Sr₂PaN₃ (C2/m) by DFT-r2SCAN → atomic volume 17.4 A^3/atom
NaTaTe₂ (P6₃/mmc), (10-13) slab by DFT-r2SCAN (remark: may be polar) → surface formation energy 0.39 J m⁻²
Cr3Si-type Mo₃Si by DFT-r2SCAN → mass density 9.00 g/cm^3, signed distance to the hull of all other phases (positive above) -63 meV/atom, energy of cohesion 5.72 eV atom⁻¹, N(EF) 0.44 per eV per atom [experimental value: density 8.97 g/cm³ (cubic, theoretical density)]
La₂O₂Te (P-3m1) by DFT-r2SCAN → atomic volume 22.7 A^3/atom [experimental value: La2O2Te (I4/mmm): volume 22.26 Å³/atom (diffraction)]
TlGaTe₂ (I4/mcm), (301) slab by r2SCAN+rVV10 → surface formation energy 0.38 J m⁻²
ZnTiV₂O₈ (C2/m) by DFT-HSE06 → theoretical minimum vertical gap between the valence and conduction bands 3.79 eV, mass density 3.87 g/cm^3, signed distance to the hull of all other phases (positive above) 43 meV/atom
MgNiO₂ (R-3m) by r2SCAN+U (remark: the magnetic order is undecided) → magnetic moment per atom 0.50 μB per atom
PrClF₂ (P-3m1) by r2SCAN+rVV10 (remark: 4f moments left out) → magnetic moment per atom 0.00 μB per atom
Sr₃Zn₃Te₂O₁₂ (Ia-3d) by r2SCAN+rVV10 → mass density 5.72 g/cm^3, signed distance to the hull of all other phases (positive above) -23 meV/atom, energy of cohesion 4.64 eV atom⁻¹
Sc5As2S (Pnma), (011) surface by DFT-r2SCAN → surface formation energy 1.00 J m⁻²
PdTe2 (Pa-3) by DFT-r2SCAN → B0 76 GPa [experimental value: PdTe2 (trigonal layered CdI2-type, P-3m1): bulk modulus 62.9 GPa (powder, 300 K, high-pressure XRD)]
Ca2Co14B (P42/mnm) by DFT-r2SCAN → theoretical energy gap 0.00 eV
AgRhSe2 (R3m), pair: Ag Rh by a learned potential → lowest energy to swap two atoms with a machine-learned force field (MLFF-optimized cells, not reoptimized by DFT) 2.90 eV, machine-learned potential energy difference, lowest competing ordering minus the given structure, in cells relaxed by that potential and not by DFT (smallest cells, or any size if clearly below that structure) 202 meV/atom
BaBi₂O₄ (C2/m), (001) slab by r2SCAN+U → E_vac − E_VBM 5.08 eV
V₂O₅ (P4₂/mbc) by DFT-r2SCAN → heat of formation -2.46 eV atom⁻¹ [experimental value: V2O5 (Pmmn): formation enthalpy -1552 kJ/mol (298 K)]
Rh₃CuGa₂ (P-3m1) by DFT-r2SCAN → B0 214 GPa